{"formula": "Ge2InGaTe5", "sg": "P3m1", "xc": "PET-MAD-S 1.6 (machine-learned potential)", "remark": "doubtful: it includes the strain energy of another functional's geometry", "energy of formation [eV per atom]": -0.2}
{"formula": "PtZnAl4", "sg": "I422", "case": "-0.8% uniaxial strain along [001]", "xc": "PBEsol", "density of states within about 0.2 eV of the Fermi level [states/eV per atom]": 0.343}
{"formula": "C15 YIr2", "xc": "LDA (VWN)", "density of states within about 0.2 eV of the Fermi level [states/eV per atom]": 0.597}
{"formula": "ZrN (zirconium nitride)", "sg": "P63/mmc", "xc": "PET-MAD-S 1.6 (machine-learned potential)", "volume [Å³ per atom]": 12, "measured": "ZrN (Fm-3m): volume 11.99 Å³/atom (diffraction)"}
{"formula": "K2TaNbO6", "sg": "Pm", "case": "-2.25% biaxial strain in the (001) plane", "xc": "PBEsol", "strain normal to the (001) plane [%]": 2.837}
{"formula": "MoVC2", "sg": "Pmma", "case": "+1.5% biaxial strain in the (010) plane", "xc": "PET-MAD-S 1.6 (machine-learned potential)", "energy relative to the unstrained cell [meV/atom]": 9.027, "mean in-plane stress, positive in tension [GPa]": 9.531}
{"formula": "Hg3In2S6", "sg": "P3m1", "xc": "LDA", "volume [Å³ per atom]": 24}
{"formula": "CdTaVO6", "sg": "P-1", "xc": "PBEsol0", "calculated smallest direct gap [eV]": 4.476}
{"formula": "SbTaS2Se2", "sg": "P-6m2", "case": "+1% uniaxial strain along [11-20]", "xc": "PBE+D3(BJ)", "density of states within about 0.2 eV of the Fermi level [states/eV per atom]": 0.610, "energy relative to the unstrained cell [meV/atom]": 0.780, "uniaxial stress, positive in tension [GPa]": 1.115}
{"formula": "rutile titanium dioxide", "sg": "P42/mnm", "case": "-1.2% biaxial strain in the (001) plane", "xc": "PBEsol", "lowest optical phonon at the zone centre (negative if imaginary) [cm⁻¹]": 86.97, "mean electronic relative permittivity": 8.019, "long-wavelength refractive index (mean over directions)": 2.832, "measured": "unstrained TiO2 (rutile, P42/mnm): electronic permittivity 7.37 (weighted mean over directions), refractive index 2.62 (smaller of the two principal indices)"}
{"formula": "Na2Re2AsP", "sg": "P4mm", "case": "+3% biaxial strain in the (001) plane", "xc": "PW91", "volume [Å³ per atom]": 20}
{"formula": "ZrGe3O8", "sg": "P-4m2", "xc": "optB88-vdW", "mean electron mass [electron masses]": 0.37}
{"formula": "Ba2TiVS6", "sg": "P-3m1", "case": "+2.25% biaxial strain in the (0001) plane, other dimensions held", "xc": "optB88-vdW", "remark": "doubtful", "density of states within about 0.2 eV of the Fermi level [states/eV per atom]": 0.299}
{"formula": "SnZnSSe", "sg": "P-6m2", "xc": "LDA", "hole mass (harmonic mean over directions) [m_e]": 1.032}
{"formula": "NbAg", "sg": "P4/nmm", "case": "+1% biaxial strain in the (001) plane, other dimensions held", "xc": "MS2", "calculated band gap [eV]": 0.0}
{"formula": "ordered Sc0.8In0.2N", "sg": "R-3m", "xc": "PET-OMAD-S (machine-learned potential)", "bulk modulus [GPa]": 197}
{"formula": "PbC11", "sg": "P-6m2", "xc": "rev-vdW-DF2", "volume [Å³ per atom]": 12}
{"formula": "Co2Cu", "sg": "P4/mmm", "xc": "MACE-MPA-0 (machine-learned potential)", "volume [Å³ per atom]": 14}
{"formula": "ordered W0.5Mo0.5", "sg": "C2/m", "case": "+1% uniaxial strain along [010]", "xc": "WC", "density of states within about 0.2 eV of the Fermi level [states/eV per atom]": 0.540}
{"formula": "zincblende gallium nitride", "case": "+1% uniaxial strain along [111]", "xc": "Stillinger-Weber (force field)", "energy relative to the unstrained cell [meV/atom]": 1.105, "uniaxial stress, positive in tension [GPa]": 3.152}
{"formula": "CdS (cadmium sulfide)", "sg": "P63mc", "case": "+2.4% shear strain between [11-20] and [1-100]", "xc": "LDA", "hole mass (harmonic mean over directions) [m_e]": 0.245, "measured": "unstrained CdS (phase not stated): hole mass 0.8 m_e (weighted average)"}
{"formula": "TaWMoS6", "sg": "P3m1", "case": "+1.5% biaxial strain in the (0001) plane, other dimensions held", "xc": "r2SCAN+D3(BJ)", "mean distance to the nearest neighbour [Å]": 2.435, "shortest distance from W to its first shell of neighbours [Å]": 2.427, "longest distance from W to its first shell of neighbours [Å]": 2.428}
{"formula": "wurtzite zinc telluride", "sg": "P63mc", "xc": "PBE+D3(BJ)", "volume [Å³ per atom]": 28, "measured": "volume 27.59 Å³/atom (diffraction)"}
{"formula": "2H-tungsten diselenide", "case": "-2% biaxial strain in the (0001) plane", "xc": "GFN1-xTB (tight binding)", "remark": "without LO-TO splitting", "top optical phonon [cm⁻¹]": 318, "measured": "unstrained WSe2 (P63/mmc): highest zone-centre phonon 310 cm⁻¹ (resonant Raman scattering)"}